1. Hf<sub>15</sub>WO<sub>32</sub> (#8), (0 0 1) facet: r2SCAN γ<sub>surf</sub> 1.25 J/m2
2. Ca4Mn2O7 (Cmce), temperature: 1600: PET-OMat, by classical dynamics linear thermal expansivity α averaged over 300–1600 K in MD with a foundation potential 21.2 ×10⁻⁶ K⁻¹
3. Ca<sub>4</sub>Zr<sub>3</sub>NbV<sub>8</sub>O<sub>32</sub> (#121): r2SCAN total magnetic moment per atom 0.00 μB per atom
4. γ-K<sub>2</sub>CO<sub>3</sub>, (1 0 0) facet: r²SCAN+rVV10 ionisation energy 4.42 eV
5. Gd<sub>3</sub>VO<sub>6</sub> (#36): r2SCAN B<sub>0</sub> 140 GPa
6. SbAsSe<sub>3</sub> (#14): r²SCAN+rVV10 G 13 GPa, elastic modulus (E) 33 GPa
7. HfPtSi (#216): r2SCAN mean atomic volume 18.6 Å³/atom; vs expt.: HfPtSi (Pnma): volume 15.91 Å³/atom (diffraction)
8. ScTi<sub>2</sub>N (#65), (1 0 0) facet: r2SCAN (remark: on (100), next to Sc and Ti) final-state energy for H<sub>2</sub> dissociation onto adjacent sites (r2SCAN) -2.31 eV
9. Sc4GeSe3 (I4/mmm): r²SCAN+rVV10 mean atomic volume 20.3 Å³/atom
10. ordered Ge<sub>0.5</sub>Si<sub>0.5</sub>S<sub>2</sub> (#82): r²SCAN+rVV10 hydrogenic acceptor binding energy 324.5 meV, effective acceptor Bohr radius a<sub>A</sub> 2.9 Å, ionisation energy of a hydrogen-like donor 222.7 meV, hydrogenic donor radius 4.2 Å, effective static dielectric constant seen by a point charge 7.8
11. SrGa<sub>2</sub>B<sub>2</sub>O<sub>7</sub> (#63), neutral O vacancy defect, O-rich: HSE06 E<sub>f</sub> 4.46 eV
12. Ag<sub>16</sub>In<sub>15</sub>RuTe<sub>24</sub>Se<sub>8</sub> (#1): r²SCAN+rVV10 (remark: the magnetic order is undecided) highest magnetic moment on any atom 0.52 μ_B, magnetisation μ<sub>0M</sub> 0.01 T, E(lowest non-FM order) − E(FM) 0.0 meV per magnetic atom
13. Ba<sub>2</sub>LaInSe<sub>5</sub> (#36), (1 1 3) facet: r²SCAN+rVV10 (remark: may be polar) γ<sub>surf</sub> 0.64 J/m2
14. CuPt-ordered GaAs<sub>0.5</sub>P<sub>0.5</sub>: an optimally tuned hybrid with spin-orbit coupling calculated E<sub>g</sub> 1.84 eV; vs expt.: GaAs0.5P0.5 (alloy, F-43m): band gap 2.0 eV (300 K)
15. AgZnGaTe<sub>3</sub> (#8): r2SCAN density 5.77 g/cm3, E<sub>hull</sub> (compound itself excluded from the hull) 17 meV per atom, energy of cohesion 2.73 eV per atom
16. zinc blende ZnSe (#216): HSE06+D3 calculated E<sub>g</sub> 2.53 eV; vs expt.: band gap 2.7 eV (bulk)
17. Lu<sub>17</sub>Al<sub>6</sub>CrO<sub>36</sub> (#1): r2SCAN G 80 GPa, elastic modulus (E) 209 GPa
18. Sr3Al2O6 (R-3): G0W0 with spin-orbit coupling calculated E<sub>g</sub> 5.96 eV; vs expt.: Sr3Al2O6 (Pa-3): band gap 6.3 eV
19. AgZnInTe3 (C2221): HSE06+D3 calculated E<sub>g</sub> 1.40 eV
20. Mg<sub>3</sub>Te<sub>2</sub>Se (#36), (1 0 0) facet: r²SCAN+rVV10 ionisation energy 6.35 eV
21. Bi<sub>2</sub>CdTiO<sub>6</sub> (#146): r2SCAN mean atomic volume 13.8 Å³/atom
22. Pb<sub>16</sub>Zn<sub>4</sub>Ti<sub>3</sub>SnNb<sub>8</sub>O<sub>48</sub> (#8), (0 2 1) facet: r2SCAN (remark: perhaps lowered by a distortion) γ<sub>surf</sub> 0.89 J/m2
23. MgZn3O4 (Pmn21): r²SCAN+rVV10 density 5.03 g/cm3, E<sub>hull</sub> (compound itself excluded from the hull) 31 meV per atom, energy of cohesion 4.24 eV per atom
24. Ge<sub>3</sub>SbTe<sub>6</sub> (#11), (1 0 -1) facet: r²SCAN+rVV10 E<sub>vac</sub> − E<sub>F</sub> 4.50 eV